[GGA-PBEsol] orthorhombic ordered Cd0.5Zn0.5SnO2 in #25 (remark: doubtful): hole mass (harmonic mean over directions) = 1.490 m_e
[r²SCAN] orthorhombic GaN2Y in #26: mean electron effective mass = 0.25 electron masses
[SevenNet-l3i5 (machine-learned potential)] monoclinic FeLiO8S2 in #12, (100)-plane biaxial strain: -1.5%: volume = 11.9 Å³ per atom
[MACE-MPA-0 (machine-learned potential)] CeNiSi2 in Cmcm, -3% biaxial strain in the (001) plane, other dimensions held: energy relative to the unstrained cell = 26.42 meV/atom, mean in-plane stress, positive in tension = -8.829 GPa
[MACE-MPA-0 (machine-learned potential)] rhombohedral MnSe3Sn in #146, +2% uniaxial strain parallel to [0001]: energy relative to the unstrained cell = 1.460 meV/atom, uniaxial stress, positive in tension = 0.945 GPa
[MACE-MPA-0 (machine-learned potential)] tetragonal BaO6Ti3 in #123: elastic constant C11 = 257.5 GPa, elastic constant C12 = 167.2 GPa, elastic constant C13 = 103.6 GPa, elastic constant C33 = 283.4 GPa, elastic constant C44 = -10.89 GPa
[GGA-PBE] orthorhombic BiO7SbY2 in #74 (remark: doubtful): mean electron effective mass = 0.67 electron masses
[GGA-PBE] hexagonal BF10PPb in #189: mean electron effective mass = 1.25 electron masses
[GGA-PBE] S3Sb2, atomically thin sheet, uniaxially strained by +0.8% along a shortest lattice vector: ionization potential = 5.91 eV
[GGA-PBE] orthorhombic ordered Sr0.5Ca0.5ZrO3 in #44 (remark: doubtful): hole mass (harmonic mean over directions) = 2.257 m_e
[r²SCAN] monoclinic B4N3P in #8, (001)-plane biaxial strain: -1.5%: hole mass (harmonic mean over directions) = 0.322 m_e, energy relative to the unstrained cell = 7.510 meV/atom, mean in-plane stress, positive in tension = -10.73 GPa
[GGA-PBE] tetragonal Ba2HfNbO6 in #123: elastic constant C33 = 296.5 GPa, elastic constant C44 = 87.22 GPa
[GGA-PBE] tetragonal Cu3Mn2Ni3 in #115: volume = 11.9 Å³ per atom
[PBE0@PBE] laffittite (AgAsHgS3): computed smallest direct gap = 2.946 eV [experiment: optical gap = 1.9 eV (at an unstated temperature)]
[GGA-PBE] rhombohedral Cu5Ge2 in #166, (0001)-plane biaxial strain: -1.2%: density of states within about 0.2 eV of the Fermi level = 0.320 states/eV per atom, energy relative to the unstrained cell = 3.117 meV/atom, mean in-plane stress, positive in tension = -2.722 GPa
[r2SCAN+D4] rhombohedral ordered In0.4Al0.6P0.4As0.6 in #160, at 4 GPa: volume = 22.6 Å³ per atom
[PBE+D3(BJ)] trigonal ordered Zr0.5Hf0.5O2 in #164: volume = 14.1 Å³ per atom
[TPSS] rhombohedral Au3Fe3O8 in #155: net magnetic moment = 0.56 μB per atom
[B3LYP] ferroelectric orthorhombic HfO2, at 10 GPa: computed band gap = 6.61 eV [experiment: HfO2 (phase not stated) at ambient pressure: band gap = 5.68 eV (approximate value)]
[PET-MAD-S 1.6 (machine-learned potential)] Al: elastic Debye temperature = 442.4 K [experiment: Debye temperature = 395 K (approximate value)]
[rVV10] orthorhombic B2NP in #38, at 2 GPa: mean electron effective mass = 0.43 electron masses
[HSE06@PBE] ITl, atomically thin sheet: computed band gap = 3.34 eV
[GGA-PBE] tetragonal Ge in #96, +1.5% uniaxial strain parallel to [110]: volume = 21.8 Å³ per atom [experiment: unstrained Ge (P43212): volume = 20.45 Å³/atom (diffraction)]
[SevenNet-l3i5 (machine-learned potential)] trigonal ordered Ge0.5Si0.5C in #156: formation energy = 0.08 eV per atom
[GGA-PBE] tetragonal GePdRu in #129: density of states within about 0.2 eV of the Fermi level = 1.238 states/eV per atom, spin polarisation near the Fermi level = -0.02 %
[GGA-PBEsol] Ge9Si7 in Pm, -2.4% biaxial strain in the (100) plane: longest distance from Si to its first shell of neighbours = 2.384 Å, strain normal to the (100) plane = 1.370 %
[GGA-PBEsol] cubic perovskite BaMoO3 in Pm-3m: lattice constant a = 4.016 Å, density = 7.213 g/cm³, mean distance to the nearest neighbour = 2.174 Å, shortest distance from O to its first shell of neighbours = 2.008 Å, longest distance from O to its first shell of neighbours = 2.008 Å [experiment: a = 4.04 Å (perovskite type), density = 7.079 g/cm³ (perovskite type, X-ray cell volume)]
[SevenNet-l3i5 (machine-learned potential)] Cu2InAlTe4 in I-4: bulk modulus = 46 GPa
[PET-OMAD-S (machine-learned potential)] monoclinic Al5BN3Sb3 in #8, at 3 GPa: volume = 15.8 Å³ per atom
[GGA-PBEsol] SiO2 in P6422: volume = 13.7 Å³ per atom [experiment: volume = 13.23 Å³/atom (diffraction)]
[SevenNet-l3i5 (machine-learned potential)] Se4SnTi, atomically thin sheet: formation energy = -0.73 eV per atom
[LDA] rhombohedral Mo6S8Sb in #148, (0001)-plane biaxial strain: +1.5%: volume = 17.8 Å³ per atom